Task: estimate the rev-vdW-DF2 result for WO2F2 [Pmc2_1] (+1% (100) biaxial strain) (remark: doubtful).
Answer: m_e* 0.92 m_0

Q: What does GFN1-xTB (tight binding) give for ordered Ge0.7Si0.3 [R3m] (+0.5% (11-20) biaxial strain)?
A: The atomic volume is 23.8 Å³/atom.

Q: What does DFT-PBEsol give for Al3Ti2N3O4 [I-4m2] (external pressure of 8 GPa)?
A: The atomic volume is 10.3 Å³/atom.

Q: What does DFT (LDA) give for Pb2ZrSnO6 [R3m] (external pressure of 5 GPa)?
A: The m_e* is 0.33 m_0.

Task: estimate the PET-OMAD-S (machine-learned potential) result for Ga4PAsSb2 [R3m].
Answer: enthalpy of formation -0.19 eV per atom

Q: What does DFT (r2SCAN) give for CdSn5S6 [Pm] (+0.75% (010) biaxial strain)?
A: The calculated E_g^dir is 0.928 eV.

Q: What does DFT-PBEsol give for EuBi3 [P4/mmm] (in the unit cell of EuSn3)?
A: The ⟨d_NN⟩ is 3.309 angstrom and the mean distance d_avg of the 12 nearest atoms from the Bi site is 3.310 angstrom.

Q: What does HSE06@PBE give for B3P2As [I-4m2] (uniaxially strained by +0.5% along [100])?
A: The calculated electronic band gap is 1.79 eV.

Q: What does DFT (LDA) give for Ni3Cu3Al2 [R-3m]?
A: The calculated electronic band gap is 0.00 eV.

Task: estimate the GFN1-xTB (tight binding) result for NbMoS3Se [P3m1].
Answer: atomic volume 17.4 Å³/atom

Task: estimate the DFT-PBE result for PtNiSi2 [Pmc21] (+1.5% biaxial strain in the (100) plane).
Answer: density of states within about 0.2 eV of the Fermi energy 0.267 states/eV per atom, strain energy E_s 4.237 meV per atom and mean in-plane normal stress in the tension-positive convention 3.369 GPa

Task: estimate the DFT-PBE result for Ga2AlP3 [C222] (+1.5% (010) biaxial strain).
Answer: atomic volume 21.2 Å³/atom

Q: What does GLLB-SC give for Ba3SrZr2O8 [Amm2] (-1.5% uniaxial strain along [001])?
A: The calculated E_g^dir is 6.003 eV.

Q: What does MACE-MPA-0 (machine-learned potential) give for HfZrNb2Se8 [P2/m]?
A: The enthalpy of formation is -0.73 eV per atom.

Task: estimate the DFT (r2SCAN) result for KMgNiO6I [P312] (+2.4% biaxial strain in the (0001) plane) (remark: doubtful).
Answer: hole conductivity effective mass (directional harmonic mean) 3.920 m_0

Q: What does DFT (LDA) give for SbVSe4 [P-6m2] (in the unit cell of SbVS4)?
A: The magnetic moment per atom is 0.10 μB per atom.

When unstrained SiC (3C, F-43m) is measured, the smallest direct gap is 5.8 eV (X5v-X1c critical point transition, assigned with band calculation, reflectivity).
Task: estimate the PBE0@PBE result for 4H-SiC (+2.4% uniaxial deformation along [1-100], cell otherwise fixed).
Answer: calculated E_g^dir 4.982 eV

Task: estimate the DFT-PBE result for ordered Si0.5Ge0.25Sn0.25 [P3m1] (+1% (0001) biaxial strain).
Answer: strain energy E_s 2.182 meV per atom and mean in-plane normal stress in the tension-positive convention 1.442 GPa

Experiment gives Mg2Sn (Fm-3m) a volume of 25.80 Å³/atom (diffraction).
Task: estimate the DFT (r2SCAN) result for antifluorite Mg2Sn.
Answer: atomic volume 25.6 Å³/atom

Task: estimate the PET-OMat-S (machine-learned potential) result for NiCu2Al [P2/m] (remark: without LO-TO splitting).
Answer: top zone-centre optical mode 328 cm^-1

Task: estimate the DFT-PBEsol result for Ag2NiSn [Pmn2_1] (-2.4% (010) biaxial strain).
Answer: longest center-to-vertex distance in the Ag coordination polyhedron 3.027 angstrom and ε_zz (z normal to the (010) plane) 3.889 %

Task: estimate the PBE+D3(BJ) result for NbWN2Br2 [Cm].
Answer: enthalpy of formation -0.40 eV per atom

Q: What does rev-vdW-DF2 give for zinc blende HfC (uniaxially strained by +2.4% along [111])?
A: The atomic volume is 15.7 Å³/atom.

Task: estimate the WC result for Be12Co [I4/mmm] (-1% biaxial strain in the (001) plane).
Answer: calculated electronic band gap 0.00 eV

Q: What does PBE+U give for Bi2Ti2V2O11 [P1]?
A: The maximum atom-resolved spin moment is 1.050 μ_B.

Q: What does r2SCAN+rVV10 give for Sn3SSeTe [P3m1] (remark: doubtful)?
A: The hole conductivity effective mass (directional harmonic mean) is 0.199 m_0.

Task: estimate the hybrid DFT (HSE06) result for Bi2Sb2S3Te3 [C2/m].
Answer: calculated electronic band gap 0.50 eV

Q: What does DFT-PBE give for Ba4HfZrTi2O12 [Amm2] (+2% biaxial strain in the (100) plane)?
A: The calculated E_g^dir is 2.411 eV.

Q: What does DFT (LDA) give for Ga2AsBr [R3m] (-0.5% (0001) biaxial strain)?
A: The atomic volume is 25.9 Å³/atom.

Task: estimate the PET-OMat-S (machine-learned potential) result for PbGeC2 [P-4m2] (uniaxially strained by -2% along [110]).
Answer: atomic volume 15.1 Å³/atom

Q: What does DFT-PBEsol give for RuVO4 [Cmmm] (+0.5% (001) biaxial strain)?
A: The density of states within about 0.2 eV of the Fermi energy is 0.561 states/eV per atom, the strain energy E_s is 0.593 meV per atom and the mean in-plane normal stress in the tension-positive convention is 2.343 GPa.

Task: estimate the PET-MAD-S 1.6 (machine-learned potential) result for Ta2NbN3 [P-6].
Answer: single-crystal elastic constant C44 181.5 GPa, ν_VRH 0.243, longitudinal sound speed in the polycrystalline material 6.432 km s⁻¹, aggregate shear-wave velocity V_S 3.747 km s⁻¹ and Θ_D (elastic) 548.3 K